When K6Hg3O (C2/m) (at 1 GPa) is calculated with SevenNet-l3i5 (machine-learned potential), the V/N is 36.4 Å3/atom.
Measurements on Ga3Ru (P42/mnm) find a volume of 17.56 Å³/atom (diffraction). We ran N12 on Ga3Ru (No. 136) and found that its V/N is 17.2 Å3/atom.
When Zr2Ta (No. 139) is calculated with MACE-MPA-0 (machine-learned potential), the V/N is 22.0 Å3/atom.
When MgZn3Zr4Rh4 (I4mm) (-0.8% uniaxial strain along [001]) is calculated with r2SCAN+rVV10, the V/N is 16.4 Å3/atom.